Computed values

Mg3ZrIr4 (space group P4/mmm), neutral Mg vacancy (site 3 of 3), 32-atom cell by DFT-PBEsol → D(E) averaged from about 0.4 eV below to about 0.4 eV above E_F 0.524 states/eV per atom
ZrIrCuAl (space group F-43m) by DFT-PBEsol → ΔH_f -0.64 eV atom⁻¹
rubidium tin chloride RbSnCl₃ (space group P2₁/m), (1 0 0) facet, 16.5 Å film by hybrid DFT (HSE06) → calculated E_g 4.13 eV
platinum tin antimonide Pt₂SnSb₃ (space group Pm), neutral V_Pt (next to 5 Sb and 1 Sn), 24-atom cell by DFT (LDA) → D(E) averaged from about 0.4 eV below to about 0.4 eV above E_F 0.391 states/eV per atom
Sc₃Ir₂Co intermetallic (space group P3̄m1), (101̄0) facet, 11.6 Å film by DFT-PBEsol → specific surface energy 2.20 J m-2
In₇AlPAs₇ (space group Pmm2), neutral P_In (site 4 of 7), 32-atom cell, from the pure elements by DFT-PBEsol → formation energy 2.02 eV
Na4NiTeO6 (space group P-1), neutral O vacancy (site 3 of 6), 48-atom cell by PBEsol+DMFT → largest persistent d-electron local moment in the paramagnet 1.890 μB, largest instantaneous d-shell magnetic moment 1.921 μB
TiPt₇ intermetallic (space group C2/m), Sc_Ti, 1 in 4 by rev-vdW-DF2 → D(E) averaged from about 0.4 eV below to about 0.4 eV above E_F 0.839 states/eV per atom
indium gallium aluminum phosphide In₃GaAl₃P₇ (space group Cm), neutral V_P (site 1 of 7), 42-atom cell by hybrid DFT (HSE06) (remark: doubtful) → total spin magnetic moment of the cell 1 μB
IrSiTe(0 1 0) (space group P2₁/c), 9.4 Å film by hybrid DFT (HSE06) → mean NN distance 2.398 Å, vertical distance between the film's topmost and bottommost nuclei 7.944 Å, shortest interatomic contact 2.258 Å
MoSi2-type Ti2Pd (space group I4/mmm) by PBEsol+DMFT → largest persistent d-electron local moment in the paramagnet 0.109 μB, largest instantaneous d-shell magnetic moment 1.664 μB
Y₃Zn₂Al₃ intermetallic (space group Cmcm), (1 1 0) facet, 8.1 Å film by vdW-DF-cx (remark: doubtful: it includes the strain energy of another functional's geometry) → specific surface energy 1.73 J m-2
Ti₄Co₅Ag intermetallic (space group P4/mmm) by r2SCAN+rVV10 → D(E) averaged from about 0.2 eV below to about 0.2 eV above E_F 0.784 states/eV per atom
Si₁₃C (space group Imm2), neutral Siᵢ, 28-atom cell, C-rich by MACE-MPA-0 (machine-learned potential) → formation energy 0.91 eV
MgZnAl intermetallic (space group P31m), neutral Al_Zn (next to 3 Al and 6 Mg), 27-atom cell by DFT (r2SCAN) → D(E) averaged from about 0.4 eV below to about 0.4 eV above E_F 0.300 states/eV per atom
magnesium antimonide Mg₇Sb (space group P6̄m2), Ag_Mg (site 2 of 3), 1 in 42 by optB88-vdW (remark: doubtful: it includes the strain energy of another functional's geometry) → substitutional energy -0.32 eV
Sc₄AgZn₂Al intermetallic (space group R3̄m) by PET-MAD-S 1.6 (machine-learned potential) (remark: without LO-TO splitting) → top zone-centre optical mode 285 1/cm
Pb₂CdSeTe₂ (space group P3m1) by DFT-PBEsol → ΔH_f -0.38 eV atom⁻¹
Zr3RuAl3Ge2 (space group P31m), In substituting for Ge, 1 in 6 by hybrid DFT (HSE06) → D(E) averaged from about 0.4 eV below to about 0.4 eV above E_F 0.391 states/eV per atom
InGa3PAs3 (space group R3m), (11-20) surface, 10.1 Å film by r2SCAN+D4 → calculated min. direct gap 1.302 eV
In₂Ga₆As₅Sb₃ (space group P3m1), P_As (site 3 of 5), 1 in 15 by PET-OMat-S (machine-learned potential) → substitutional energy 0.03 eV
TaGaOCl₄ (space group C2), free-standing 2D crystal, 3 layers by r2SCAN+rVV10 → cleavage energy 0.24 J m-2
Mg2YAu2 (space group I4/mmm), (100) surface, 4.0 Å film by WC → work function Φ 3.31 eV
NiAs-type BaO(112̄0), 15.0 Å film by hybrid DFT (HSE06) → electron affinity 0.70 eV [experimental value: BaO (Fm-3m): electron affinity 0.57 eV (powder, quoted from Tsou and Hensley)]
Sc₆Ru₃Ir₂ intermetallic (space group Immm) by BEEF-vdW → D(E) averaged from about 0.4 eV below to about 0.4 eV above E_F 0.593 states/eV per atom, ΔH_mix relative to Sc₆Ir₅ (Immm) and Sc₆Ru₅ (Immm) 3.429 meV/atom
barium yttrium oxide Ba₃Y₄O₉ (space group R3), Au_Y (site 4 of 4), 25% Au by RS-DDH (remark: doubtful) → calculated widest band gap in the vicinity of the Fermi level 2.996 eV [experimental value: undoped Ba3Y4O9 (R3): band gap 5.59 eV (powder, diffuse reflectance)]
Pb₇SeTe₆ (space group P1̄), neutral Se_Te (site 2 of 3), 28-atom cell, from the pure elements by TPSS (remark: doubtful: it includes the strain energy of another functional's geometry) → formation energy -0.29 eV
Sr₂Pd₃AuGa₄ intermetallic (space group P4̄m2) by DFT (r2SCAN) → lattice parameter a 4.511 Å, c-axis length 9.986 Å
Sc2RuZn2 (space group I4/mmm), (110) surface, 9.1 Å film by DFT (r2SCAN) → D(E) averaged from about 0.2 eV below to about 0.2 eV above E_F 0.567 states/eV per atom
Ag₅SF₄(1 1 0) (space group I4/m), 11.0 Å film by DFT-PBEsol → D(E) averaged from about 0.2 eV below to about 0.2 eV above E_F 0.447 states/eV per atom
ruthenium boride Ru₂B₃ (space group P6₃/mmc), Cl_B (6-fold site), 1 in 24 by DFT-PBEsol → D(E) averaged from about 0.4 eV below to about 0.4 eV above E_F 0.366 states/eV per atom
Cd₄Zn₄S₃Se₅ (space group P3m1), Ag_Cd (site 2 of 4), 8.33% Ag by DFT (r2SCAN) → calculated widest band gap in the vicinity of the Fermi level 1.119 eV, calculated energy separation between the highest filled and lowest empty states 0.000 eV